DFT results

[LDA] Na5ScO2F4 (space group P-3m1), compare: mixture: volume in LDA = 11.23 Å³ per atom, formation energy in LDA = -2.986 eV per atom
[LDA] Rb2KGaF6 (space group Fm-3m): net magnetic moment = 0.00 μB per atom
[r2SCAN+rVV10] CdZnCl4 (space group Pmn21): calculated band gap = 3.21 eV
[r²SCAN] Y2O2Se (space group P-3m1): net magnetic moment = 0.00 μB per atom
[r2SCAN+U] cubic perovskite CsMnCl3: largest atomic moment = 4.50 μB, magnetisation = 0.00 T, lead of parallel spins over the best other order = -31 meV per magnetic atom
[HSE06] KBaNbO4 (space group C2/m): calculated least direct gap = 5.96 eV
[PBE] Cs3K2NaSb2 (space group Pmn21): calculated band gap = 0.34 eV
[HSE06] Rb2Pt (space group Fm-3m): net magnetic moment = 0.00 μB per atom
[r²SCAN] LiCa4SnGe2 (space group I4/mcm): calculated band gap = 0.00 eV
[r²SCAN] CaCo2RuB2 (space group Cmmm), no spin: volume = 11.4 Å³ per atom
[r²SCAN] Zr2VGa3 (space group P63/mmc): density = 7.09 g/cm³, energy above competing phases = 40 meV/atom, cohesive energy = 4.65 eV/atom, states at Fermi level = 0.17 per eV per atom
[r2SCAN+rVV10] Cs2PoBr6 (space group Fm-3m): volume = 36.5 Å³ per atom [measured: volume = 36.87 Å³/atom (diffraction)]
[r2SCAN+rVV10] Tl4BaTe3 (space group P4/ncc): bulk modulus = 23 GPa
[r2SCAN+U] MgNi3O4 (space group Pm-3m): formation energy = -1.70 eV per atom
[r2SCAN+rVV10] double perovskite Sr2YRuO6: formation energy = -2.79 eV per atom
[r²SCAN] Li7Cu2Ga (space group Imma): formation energy = -0.05 eV per atom
[PBE] Ag2NiCoF6 (space group P21/c): volume = 12.9 Å³ per atom
[r²SCAN] Ba2Mg2PtZn5 (space group P4mm): density = 5.96 g/cm³, cohesive energy = 2.36 eV/atom, states at Fermi level = 0.58 per eV per atom
[r²SCAN] CsRh2P2 (space group I4/mmm): net magnetic moment = 0.00 μB per atom
[r²SCAN] TlBi2O6 (space group P42/mnm): formation energy = -0.92 eV per atom
[r2SCAN+rVV10] LiSrAlSb2 (space group P3m1): formation energy = -0.76 eV per atom
[r²SCAN] La2YMn3P3O3 (space group Pmmn): density = 5.30 g/cm³, energy above competing phases = 8 meV/atom, cohesive energy = 5.58 eV/atom
[r²SCAN] KTlCl2 (space group P4/mmm): formation energy = -1.71 eV per atom
[r2SCAN+rVV10] RbPdAuCl4 (space group P-1): calculated band gap = 0.00 eV